DFT results

PET-MAD-S 1.6 (machine-learned potential) run on BiInAg9Au (Amm2, No. 38) finished: shear modulus (Hill average) = 20.08 GPa, Young's modulus (Hill average) = 55.63 GPa, highest zone-centre vibration of the computed cell = 141.7 cm⁻¹, Poisson's ratio (Hill average) = 0.385, longitudinal speed of sound in a polycrystal = 3.131 km/s, transverse speed of sound in a polycrystal = 1.352 km/s
PET-MAD-S 1.6 (machine-learned potential) run on Na4CaCS (P-6m2), neutral C-on-S antisite, 28-atom cell, from the pure elements finished: formation energy = 8.38 eV
SevenNet-l3i5 (machine-learned potential) run on TiHfH2 (Pm, No. 6) finished: shear modulus (Hill average) = 21.50 GPa, Young's modulus (Hill average) = 61.25 GPa, highest zone-centre vibration of the computed cell = 1845 cm⁻¹
PBEsol run on (100) BiInNi2 surface (Pmn21, No. 31), d_slab = 4.0 Å finished: density of states within about 0.2 eV of the Fermi level = 0.798 states/eV per atom
r2SCAN run on Cd6SSe5 (R3, No. 146), Cd-site In (In_Cd) (site 1 of 4), substituted fraction x = 1/12 finished: lattice constant a = 7.509 Å, lattice constant c = 21.15 Å, mean distance from the doped site to its 4 nearest neighbours = 2.672 Å, change in volume per atom = 1.554 %
PBEsol run on (010) AlGaInAs3 surface (Cm, No. 8), d_slab = 6.2 Å finished: mean distance to the nearest neighbour = 2.482 Å, distance between the film's outermost nuclei = 4.733 Å, shortest distance between two atoms = 2.434 Å
PBE run on (10-10) germanium telluride surface (P63/mmc, No. 194), d_slab = 11.0 Å (remark: doubtful) finished: density of states within about 0.2 eV of the Fermi level = 0.262 states/eV per atom
r2SCAN run on Ga4SbAs3 (P-43m, No. 215) finished: calculated band gap = 0.41 eV [measured: GaAs0.75Sb0.25 (alloy, F-43m): band gap = 1.08 eV (film, 300 K, photoemission)]
r2SCAN run on Fe3NiP2 (Pmn21), (100) surface, 3.5 Å film finished: work function = 4.50 eV
PBEsol run on (110) half-Heusler NiTiSi surface, d_slab = 7.8 Å finished: electron affinity = 4.02 eV
PBEsol run on Cu5Ca (P6/mmm, No. 191) finished: formation energy = -0.10 eV per atom
LDA run on HfSeTe (P-3m1, No. 164), ultrathin sheet, layer number N = 1 finished: cleavage energy = 0.32 J/m²
r2SCAN run on (100) D023 zirconium trialuminide surface (I4/mmm, No. 139), d_slab = 6.0 Å finished: mean distance to the nearest neighbour = 2.823 Å, distance between the film's outermost nuclei = 4.218 Å, shortest distance between two atoms = 2.783 Å
PBEsol run on Zn4Li4As3P (P-43m, No. 215), Zn-site Al (Al_Zn), substituted fraction x = 1/8 finished: substitution energy = 0.85 eV
HSE06 run on hexaindium heptasulfide (P21/m, No. 11) finished: calculated band gap = 0.60 eV [measured: band gap = 0.64 eV (single crystal, electrical conductivity and Hall coefficient against temperature)]
PBEsol run on potassium hexafluoroplatinate(IV) (P-3, No. 147), neutral K monovacancy (V_K), cell size N_atoms = 27 finished: net spin moment of the cell = 1 μB, largest spin moment on one atom = 0.176 μB
PET-MAD-S 1.6+D3(BJ) (machine-learned potential) run on MgZnCl4 (P2/m), sheet, 1 layer finished: cleavage energy = 0.22 J/m²
PBEsol run on ScGa2AlO6 (Cm), neutral Ga vacancy (site 1 of 2), 30-atom cell (remark: doubtful) finished: net spin moment of the cell = 2.997 μB, largest spin moment on one atom = 0.607 μB
PET-OMat-S (machine-learned potential) run on Ga2CaC2 (P2/m, No. 10) (remark: without LO-TO splitting) finished: highest zone-center phonon frequency = 772 cm⁻¹
PBEsol run on Co2Fe3, film with its surfaces parallel to the (0001) planes, approximately 8 Å thick, {111} in cubic notation, with palladium replacing the outermost cobalt finished: calculated band gap = 0.00 eV
HSE06@PBE run on ZnBe3O4 (Amm2, No. 38) finished: calculated widest gap near the Fermi level = 5.464 eV, calculated gap between filled and empty levels = 5.464 eV
SevenNet-0+D3(BJ) (machine-learned potential) run on Bi3SbSe3Te3 (P1), Pb substituting for Bi (site 1 of 3), 1 in 9 finished: substitution energy = -0.11 eV
PBE run on Cr3Si (Pm-3n), Ga substituting for Si, 12.5% Ga finished: lattice constant a = 4.520 Å, mean distance from the doped site to its 12 nearest neighbours = 2.555 Å, change in volume per atom = 0.643 %
LDA run on TiSSe (R3m, No. 160) finished: mean Fermi velocity = 2.114 10⁵ m/s